Compound  Space group  experiment  Method  Result
orthorhombic Ca₂NiAuIn₄  Amm2, No. 38  -  MACE-MPA-0 (machine-learned potential)  arithmetic mean of the Voigt and Reuss shear moduli 23.55 GPa; Hill Young's modulus E_H 60.94 GPa; maximum zone-centre vibrational frequency of the computational cell 160.9 1/cm; CaNiIn₂–CaAuIn₂ mixing energy (Cmcm endmembers as reference) 5.565 meV per atom; Voigt-Reuss-Hill Poisson ratio ν_VRH 0.294; polycrystalline longitudinal sound velocity 3.371 km/s
Fe2AsPTe2  P-1  -  DFT (PBEsol)  arithmetic mean of the Voigt and Reuss shear moduli 107.0 GPa; Hill Young's modulus E_H 254.3 GPa; maximum zone-centre vibrational frequency of the computational cell 417.7 1/cm; FePTe–FeAsTe mixing energy (P21/c endmembers as reference) 6.666 meV per atom; Voigt-Reuss-Hill Poisson ratio ν_VRH 0.188; polycrystalline longitudinal sound velocity 5.969 km/s
cubic HfCuZn₂  F4̄3m, No. 216  -  PET-OMat-S (machine-learned potential)  arithmetic mean of the Voigt and Reuss shear moduli 37.25 GPa; Hill Young's modulus E_H 100.7 GPa; elastic stiffness c11 141.5 GPa; elastic stiffness c12 98.89 GPa; elastic stiffness c44 54.16 GPa; Voigt-Reuss-Hill Poisson ratio ν_VRH 0.352
Ca2Pd3Cu  R-3m  -  MACE-MPA-0 (machine-learned potential)  arithmetic mean of the Voigt and Reuss shear moduli 36.46 GPa; Hill Young's modulus E_H 94.62 GPa; elastic stiffness c11 135.1 GPa; elastic stiffness c12 51.98 GPa; elastic stiffness c13 47.22 GPa; elastic stiffness c33 138.5 GPa
Sr2MnO3  Immm  -  SevenNet-0 (machine-learned potential)  arithmetic mean of the Voigt and Reuss shear moduli 42.57 GPa; Hill Young's modulus E_H 107.6 GPa; Voigt-Reuss-Hill Poisson ratio ν_VRH 0.264; polycrystalline longitudinal sound velocity 5.202 km/s; v_t (polycrystal) 2.946 km/s; Debye temperature from elastic constants 389.6 K
monoclinic ScNi₂B₂  C2/c, No. 15  -  MACE-MPA-0 (machine-learned potential)  arithmetic mean of the Voigt and Reuss shear moduli 71.81 GPa; Hill Young's modulus E_H 187.2 GPa; Voigt-Reuss-Hill Poisson ratio ν_VRH 0.304; polycrystalline longitudinal sound velocity 6.760 km/s; v_t (polycrystal) 3.589 km/s; Debye temperature from elastic constants 537.6 K
cubic LiIrIn₂  Fm3̄m, No. 225  -  PET-OMAD-S (machine-learned potential)  arithmetic mean of the Voigt and Reuss shear moduli 37.86 GPa; Hill Young's modulus E_H 101.9 GPa; elastic stiffness c11 129.1 GPa; elastic stiffness c12 100.1 GPa; elastic stiffness c44 70.37 GPa; Voigt-Reuss-Hill Poisson ratio ν_VRH 0.345
In2Ga2STe3  P3m1  -  PET-OMAD-S+D3(BJ) (machine-learned potential)  arithmetic mean of the Voigt and Reuss shear moduli 18.03 GPa; Hill Young's modulus E_H 46.05 GPa; elastic stiffness c11 68.70 GPa; elastic stiffness c12 23.82 GPa; elastic stiffness c13 17.20 GPa; elastic stiffness c33 57.84 GPa
TaNb3Co4Ge4  P-43m  -  SevenNet-0 (machine-learned potential)  arithmetic mean of the Voigt and Reuss shear moduli 29.33 GPa; Hill Young's modulus E_H 82.69 GPa; maximum zone-centre vibrational frequency of the computational cell 223.5 1/cm; NbCoGe–TaCoGe mixing energy (F4̄3m endmembers as reference) -1.769 meV per atom; Voigt-Reuss-Hill Poisson ratio ν_VRH 0.410; polycrystalline longitudinal sound velocity 4.736 km/s
trigonal Cu₃PtNi₂  P3m1, No. 156  -  EAM (force field)  arithmetic mean of the Voigt and Reuss shear moduli 54.93 GPa; Hill Young's modulus E_H 146.5 GPa; elastic stiffness c11 244.8 GPa; elastic stiffness c12 114.0 GPa; elastic stiffness c13 86.57 GPa; elastic stiffness c33 258.0 GPa
Ti3AlCN  P-3m1  Ti3AlCN (312 MAX phase, P63/mmc): shear modulus = 137 GPa; Ti3AlCN (alloy, P63/mmc): Young's modulus = 330 GPa (300 K, resonant ultrasound spectroscopy)  PET-OMAD-S (machine-learned potential)  arithmetic mean of the Voigt and Reuss shear moduli 114.9 GPa; Hill Young's modulus E_H 277.9 GPa; elastic stiffness c11 313.7 GPa; elastic stiffness c12 87.69 GPa; elastic stiffness c13 86.78 GPa; elastic stiffness c33 285.9 GPa
tetragonal TiAgZnIn  P4mm, No. 99  -  PET-OMAD-S (machine-learned potential)  arithmetic mean of the Voigt and Reuss shear moduli 39.39 GPa; Hill Young's modulus E_H 104.6 GPa; elastic stiffness c11 146.7 GPa; elastic stiffness c12 74.61 GPa; elastic stiffness c13 85.67 GPa; elastic stiffness c33 128.2 GPa
SrPt2In2  I4/mmm  -  PET-OMat-S (machine-learned potential)  arithmetic mean of the Voigt and Reuss shear moduli 18.92 GPa; Hill Young's modulus E_H 52.53 GPa; elastic stiffness c11 89.61 GPa; elastic stiffness c12 62.40 GPa; elastic stiffness c13 74.39 GPa; elastic stiffness c33 119.8 GPa
tetragonal TaVNi₂Al₂  P4̄m2, No. 115  -  DFT (PBEsol)  arithmetic mean of the Voigt and Reuss shear moduli 81.75 GPa; Hill Young's modulus E_H 210.0 GPa; elastic stiffness c11 272.9 GPa; elastic stiffness c12 110.6 GPa; elastic stiffness c13 104.0 GPa; elastic stiffness c33 279.0 GPa
trigonal CaLaPd₂As₂  P3̄m1, No. 164  -  PET-OMat-S (machine-learned potential)  arithmetic mean of the Voigt and Reuss shear moduli 26.93 GPa; Hill Young's modulus E_H 72.16 GPa; elastic stiffness c11 144.2 GPa; elastic stiffness c12 94.23 GPa; elastic stiffness c13 42.86 GPa; elastic stiffness c33 82.71 GPa
rhombohedral CdInPTe  R3m, No. 160  -  DFT (PBEsol)  arithmetic mean of the Voigt and Reuss shear moduli 20.54 GPa; Hill Young's modulus E_H 54.37 GPa; elastic stiffness c11 81.89 GPa; elastic stiffness c12 35.44 GPa; elastic stiffness c13 32.91 GPa; elastic stiffness c33 96.47 GPa